Computed values

Sr2B2SiO7 (P-421m) was studied in r2SCAN meta-GGA, where its mean atomic volume equals 11.2 Å^3/atom.
tetragonal ClFYb (P4/nmm) (under 3 GPa) was studied in SCAN, where its mean atomic volume equals 14.9 Å^3/atom.
orthorhombic BrO2U (Cmcm) (uniaxial strain ε = +0.8% along [100]) was studied in vdW-DF2, where its mean atomic volume equals 22.6 Å^3/atom. Experimentally, unstrained BrO2U (Cmcm) has a volume of 20.63 Å³/atom (diffraction).
B1 cadmium monosulfide was studied in r2SCAN+SOC, where its mean atomic volume equals 20.3 Å^3/atom. In experiments on CdS (F-43m), the volume is 24.81 Å³/atom (diffraction).
trigonal AlSi2Y (P-3m1) was studied in PBEsol+U, where its mean atomic volume equals 19.2 Å^3/atom.
ZrW4Se10 (P-3m1) was studied in GFN1-xTB (tight binding), where its mean atomic volume equals 19.2 Å^3/atom.
tetragonal B2Co2LaP3Y2 (I4/mmm) was studied in GGA-PBEsol, where its mean atomic volume equals 16.6 Å^3/atom.
Within GGA-PBEsol, triclinic AsBiSb2Sn2Zn2 (P1) (uniaxial strain ε = -1.2% along [001]) is found to have a mean atomic volume of 30.0 Å^3/atom.
cubic Ba2O6SnTi (Fm-3m) (uniaxial strain ε = -1.5% along [110]) was studied in PET-MAD-S 1.6 (machine-learned potential), where its mean atomic volume equals 13.3 Å^3/atom.
tetragonal NbO6TaV (P42nm) (in the ferromagnetic phase) was studied in r2SCAN meta-GGA, where its mean atomic volume equals 11.5 Å^3/atom.
Within GGA-PBEsol, tetragonal CoCr2Rh4V (I4/mmm) (under 1.5 GPa) (remark: doubtful) is found to have a mean atomic volume of 12.5 Å^3/atom.
Within optPBE-vdW, trigonal Mo2N4VZr (P3m1) is found to have a mean atomic volume of 10.4 Å^3/atom.
Within GGA-PBEsol, CrNi3 (Pmmm) (+0.5% biaxial strain in the (001) plane) is found to have a mean atomic volume of 10.5 Å^3/atom.
Within r2SCAN meta-GGA, MgSnSTe (P4/mmm) (at 2 GPa) is found to have a mean atomic volume of 25.0 Å^3/atom.
tetragonal AgGa3Sr (I4mm) was studied in SCAN+rVV10, where its mean atomic volume equals 20.8 Å^3/atom.
rhombohedral AlMoO2 (R-3m) (under 16 GPa) was studied in PET-OMAD-S (machine-learned potential), where its mean atomic volume equals 10.1 Å^3/atom.